Simulation summary

| compound | symmetry | case | measured | theory | mean atomic volume [Å3/atom] |
|---|---|---|---|---|---|
| elemental sodium | Im-3m | - | volume = 37.71 Å³/atom (5 K, diffraction) | LDA | 35 |
| Li4Cl3Br | R-3m | at 4 GPa | - | PET-OMat-S (machine-learned potential) | 16 |